DFT results

formula & symmetry & system & theory & remark & result & measured \\
\hline
In$_3$P$_2$As & Imm2, orthorhombic & - & DFT (r2SCAN) & - & v$_L$ (polycrystal) 4.644 km s⁻¹; polycrystalline transverse sound velocity 2.559 km s⁻¹; Θ$_D$ (elastic) 284.4 K & - \\
InSb-IV & Cmcm, orthorhombic & uniaxial strain ε = +2.4% along [100] & PET-OMat-S (machine-learned potential) & doubtful: it relaxed to a cell whose proportions differ from the given one's by over 8%; without LO-TO splitting & top zone-centre optical mode 145 1/cm & unstrained InSb (zinc blende, F-43m): highest zone-centre phonon 180 cm⁻¹ (Raman spectroscopy) \\
SmNi2P2 & Fmmm & - & PBEsol+DMFT & - & largest long-lived d-shell local moment in the paramagnetic state 0.000 μ_B; largest unscreened (instantaneous) d-shell local moment 0.971 μ_B; QP mass enhancement 1.152 & - \\
V9TiRe2 & Cmmm & - & OFR2 & - & density of electronic states g(E) within roughly 0.4 eV on either side of the Fermi level 1.259 states/eV per atom & - \\